DFT results

* CuNbO3 (space group C2/m, #12): HSE06 theoretical minimum direct band gap 2.28 eV, theoretical band-gap energy (incl. SOC) 2.24 eV [experimental value: smallest direct gap 2.09 eV (powder, diffuse reflectance), band gap 1.89 eV (powder, diffuse reflectance)]
* Be2GeSiN4 (space group I-4, #82): HSE06 net magnetic moment μ 0.00 Bohr magnetons per atom
* MgNb8Mo7O32 (space group Cm, #8): r²SCAN+U maximum local moment m_max 1.70 μB, saturation magnetisation μ_0M_s 0.04 T, ferromagnetic stabilization energy relative to the lowest competing magnetic order -37 meV per magnetic atom
* SrCa3O4 (space group R-3m, #166): r2SCAN formation enthalpy -3.14 eV atom⁻¹
* BaAg2SiS4 (space group I-42m, #121): HSE06 theoretical minimum direct band gap 2.58 eV, theoretical band-gap energy (incl. SOC) 2.01 eV [experimental value: smallest direct gap 2.7 eV (powder, diffuse reflectance), band gap 2.2 eV (tetragonal)]
* BaPd6Ga4 (space group P-6m2, #187): r2SCAN G 39 GPa, Young's modulus E 106 GPa
* suzukiite (BaVSi2O7): r²SCAN+U density ρ 4.07 g/cc, ΔE vs. competing phases -11 meV atom⁻¹ [experimental value: BaVSi2O7 (suzukiite): density 4 g/cm³]
* (201)-oriented Hf4N3 surface (space group C2/m, #12): r2SCAN vacuum work function 3.41 eV
* Ge2TeSe (space group R-3m, #166): r²SCAN+rVV10 density ρ 6.08 g/cc, ΔE vs. competing phases 74 meV atom⁻¹, E_coh 3.41 eV atom⁻¹
* Fe3Ni4 (space group I4/mmm): r2SCAN G 68 GPa, Young's modulus E 182 GPa
* CaTi2F10 (space group P21/m): PBE0 theoretical band-gap energy 7.30 eV
* TiGeO4 (space group Cmmm), (100) surface: r²SCAN+rVV10 γ_surf 1.05 J m-2
* (51-1)-oriented Ti8W2Ir surface (space group C2/m, #12): r2SCAN vacuum work function 4.44 eV
* ScAl2 (space group Cmmm, #65): r2SCAN current spin polarization (I_maj − I_min)/(I_maj + I_min) 0.00 %, lowest Drude plasma frequency in any crystal direction 3.35 eV, highest Drude plasma frequency along any direction 4.93 eV, bulk resistivity times mean free path, ρ0λ 15.7 10⁻¹⁶ Ω m², best-axis ρλ product 11.8 10⁻¹⁶ Ω m², ρλ along the worst axis 22.2 10⁻¹⁶ Ω m²
* (130)-oriented CrB-type TaB surface: r2SCAN vacuum work function 4.67 eV [experimental value: TaB (Cmcm): work function 2.89 eV]
* CaNbF6 (space group R-3m, #166): HSE06 theoretical band-gap energy 2.24 eV
* Th5Pd2 (space group C2/c), (201) surface: LDA γ_surf 1.36 J m-2
* Ba16ZrSn7S32 (space group P1, #1): DD-r²SCANH with spin-orbit coupling theoretical band-gap energy 3.74 eV
* AgB26N27 (space group Cm): r²SCAN+rVV10 density ρ 2.53 g/cc, ΔE vs. competing phases 121 meV atom⁻¹, E_coh 6.73 eV atom⁻¹
* (11-20)-oriented Ra12CaAu7 surface (space group R-3, #148): r2SCAN γ_surf 0.33 J m-2
* (150)-oriented Ti3MoRe2 surface (space group Cmmm, #65): r2SCAN vacuum work function 3.83 eV
* SrCd2 (space group Imma): r2SCAN density ρ 5.96 g/cc, ΔE vs. competing phases -50 meV atom⁻¹, E_coh 1.69 eV atom⁻¹, DOS at EF 0.59 per eV per atom
* (010)-oriented Y2AuS surface (space group Cmcm, #63): r2SCAN vacuum work function 2.43 eV
* Sc2MgN (space group R-3m): r2SCAN formation enthalpy -1.08 eV atom⁻¹